When MgV5O10 (P1) is calculated with r²SCAN+U, the volume per atom is 10.9 A^3/atom.
When FeSi-type manganese monosilicide is calculated with r²SCAN, from the optical spectrum, the plasma frequency ωp of the free electrons is 2.86 eV. When it is measured, the plasma energy is 2.3 eV (infrared optical conductivity).
When Fe2Ni5(51-1) surface (C2/c) is calculated with r2SCAN, the WF is 4.78 eV.
When Pt8Si2B(101) surface (C2/m) is calculated with r2SCAN, the surface energy γ is 1.70 J m⁻².
We ran isotropic Eliashberg theory in PBEsol on Sc5W2C7 (Cmmm) and found that its superconducting critical temperature Tc from the isotropic Eliashberg equations is 0.0 K.
When Sr4PdO6 (R-3c) is calculated with Boltzmann equation in the hybrid HSE06, the relative weight of the Wigner coherence term in κ_lat at 300 K (BTE with the HSE06 hybrid functional) is 12.29 %, the κph anisotropy ratio (max/min, 300 K, HSE06-BTE) is 1.25, the HSE06 lattice thermal conductivity along the least conductive direction at 300 K is 3.14 W m⁻¹ K⁻¹, the HSE06-BTE average phonon linewidth normalized by frequency at 300 K is 2.02 % and the mean phonon thermal conductivity at 300 K from Boltzmann transport with the HSE06 hybrid functional is 3.40 W m⁻¹ K⁻¹.
We ran r²SCAN+rVV10 on B2 YAu (Pm-3m) and found that its volume per atom is 22.7 A^3/atom. In the lab, it shows a volume of 22.54 Å³/atom (diffraction).
We ran phonons at Γ and the response to a field (r²SCAN) on MgZn4Te5 (I-4) (temperature: 900, bands: hse06, carriers: holes, doping: 19) and found that its static relative permittivity supplied to AMSET is 9.8 and its effective polar optical phonon energy is 26 meV.
We ran PBEsol on TaNbC2 (R-3m) (wavelength: 555, thickness: 200) and found that its color coordinate b* is 16, its chroma C* is 16, its fraction of incident solar radiation absorbed by a flat surface is 36 %, its light transmittance τv of a layer of thickness 200 nm under daylight illumination is 0.00 %, its width of the energy window where the principal components of Re ε differ in sign is 0.00 eV and its ΔR between polarizations at 555 nm is 3 points.
When Ti4ZnBi2 (I4/mcm) is calculated with r2SCAN, the E_f is -0.27 eV/atom.
When BiScO4 (P2/c) is calculated with r²SCAN+rVV10, the E_f is -2.21 eV/atom.
We ran isotropic Eliashberg theory in r²SCAN on ScTi3N4 (R-3m) (spin-orbit: if heavy) and found that its superconducting critical temperature Tc from the isotropic Eliashberg equations is 6.0 K.